GGA-PBEsol predicts that YSc3 (space group Cmcm) has an E_form of 0.02 eV/atom.
r2SCAN+rVV10 gives PtSnS4 (space group P2/c) an E_form of -0.51 eV/atom.
As measured, HfTiO4 (orthorhombic alpha-PbO2 type, disordered, Pbcn) has a formation enthalpy of -2034 kJ/mol (powder, 298 K, oxide-melt solution calorimetry with tabulated oxide enthalpies). r2SCAN meta-GGA predicts that HfTiO4 (space group C2/c) has an E_form of -3.56 eV/atom.
r2SCAN+rVV10 predicts that In4GaN5 (space group P21) has an E_form of -0.24 eV/atom.
In the lab, ScAs (Fm-3m) shows a formation enthalpy of -272.7 kJ/mol, or -1.413 eV/atom (NaCl type, 298 K). revTPSS gives rocksalt ScAs (space group Fm-3m) an E_form of -1.49 eV/atom.
r2SCAN+U+rVV10 predicts that NbZrMnK5O5F6 (space group P4) has an E_form of -3.07 eV/atom.
r2SCAN meta-GGA gives GaGe (space group R-3m) (treated as non-magnetic) an E_form of 0.15 eV/atom.
r2SCAN+D4 gives Pt2ZnTe2 (space group R-3m) an E_form of -0.31 eV/atom.